| Compound | Symmetry | System | measured | Theory | Remark | Cell volume per atom [Å3/atom] |
|---|---|---|---|---|---|---|
| B20 MnSi | - | -1.6% uniaxial strain along [111] | unstrained MnSi (P213): volume = 11.82 Å³/atom (diffraction) | LDA | - | 11 |
| orthorhombic Ir1 O4 W1 | Pmmm, no. 47 | +1% uniaxial strain along [100] | - | PBE | - | 11 |
| Rb4Pd3Ni3S8 | C2 | -1% biaxial strain in the (001) plane | - | SevenNet-0 (machine-learned potential) | - | 25 |
| monoclinic Co1 Cr1 O4 Pt2 | C2/m, no. 12 | - | - | SevenNet-0 (machine-learned potential) | doubtful: it relaxed to a cell whose proportions differ from the given one's by over 8% | 12 |
| tetragonal O6 Sr2 Ti1 Zr1 | P4/mcc, no. 124 | - | - | MACE-MPA-0 (machine-learned potential) | - | 13 |
| cubic double perovskite Ba<sub>2</sub>CaOsO<sub>6</sub> | - | +1.5% biaxial strain in the (111) plane | unstrained Ba2CaOsO6 (Fm-3m): volume = 14.60 Å³/atom (diffraction) | revPBE | - | 16 |
| CdZnSi | P-6m2 | - | - | PET-MAD-S 1.6 (machine-learned potential) | - | 19 |
| rhombohedral I2 K1 Na1 | R-3m, no. 166 | -1.5% biaxial strain in the (0001) plane | - | r2SCAN | - | 38 |
| Mo3Fe3N | Fd-3m | - | - | PBE | not the ground state | 12 |
| TaW | P2/m | - | - | PBEsol | - | 17 |
| tetragonal Co1 Fe1 Mn1 | I4mm, no. 107 | - | - | PBE | - | 11 |
| cubic Nb1 W1 | Pm-3m, no. 221 | at 8 GPa | - | PBE | - | 16 |
| Mg2SnSiN4 | I-4 | -0.75% uniaxial strain along [100] | - | PBE | - | 13 |
| cubic Mn4 Nb1 Ta1 | F-43m, no. 216 | - | - | PBEsol | - | 13 |
| cubic Cs2 I6 Te1 | Fm-3m, no. 225 | - | - | PET-OMAD-S (machine-learned potential) | - | 43 |
| FeSi-type CoSi | - | at 6 GPa | - | PBE | - | 11 |
| 3R-WSe2 | R3m | - | WSe2 (P63/mmc): volume = 20.26 Å³/atom (diffraction) | rVV10 | - | 21 |
| orthorhombic Nb1 S4 V1 | Cmmm, no. 65 | - | - | PBEsol | - | 18 |
| NbSTe | P-3m1 | - | - | PBE+D3(BJ) | - | 22 |
| tetragonal O2 Sn1 Zn1 | P4mm, no. 99 | - | - | PBE+D3(BJ) | - | 17 |
| beta-Si3N4 | P63/m | -1% uniaxial strain along [0001] | unstrained Si3N4 (P63/m): volume = 10.39 Å³/atom (150 K, diffraction) | PBEsol | - | 10 |
| cubic Ba1 Pt1 Si1 | P2<sub>1</sub>3, no. 198 | - | - | PET-OMAD-S (machine-learned potential) | - | 24 |
| LiNbO3-type LiTaO<sub>3</sub> | - | - | volume = 10.57 Å³/atom (293 K, diffraction) | BLYP | - | 11 |
| Pb2Hg3Te5 | I-4m2 | - | - | PBEsol | - | 39 |
| orthorhombic N2 Nb1 Ta1 | Imm2, no. 44 | -3% biaxial strain in the (100) plane | - | PBEsol | - | 10 |
| orthorhombic O4 Si1 Sn1 | Cmmm, no. 65 | - | - | LDA | - | 10 |
| 2H-AlCuO2 | P63/mmc | at 3 GPa | AlCuO2 (P63/mmc) at ambient pressure: volume = 9.99 Å³/atom (diffraction) | PET-OMat-S (machine-learned potential) | - | 10 |
| GaAl3O6 | R3 | +2% uniaxial strain along [0001] | - | PBEsol | - | 9 |
| wurtzite ZnO | - | - | volume = 11.90 Å³/atom (298 K, diffraction) | PBEsol | - | 12 |
| hexagonal WSi<sub>2</sub> | - | - | WSi2 (I4/mmm): volume = 13.48 Å³/atom (diffraction) | PBEsol | - | 13 |
| rock-salt LaS | - | - | volume = 24.24 Å³/atom (diffraction) | r2SCAN | - | 25 |
| tetragonal Bi1 Ca2 O6 Ta1 | I4/m, no. 87 | - | - | LDA | - | 14 |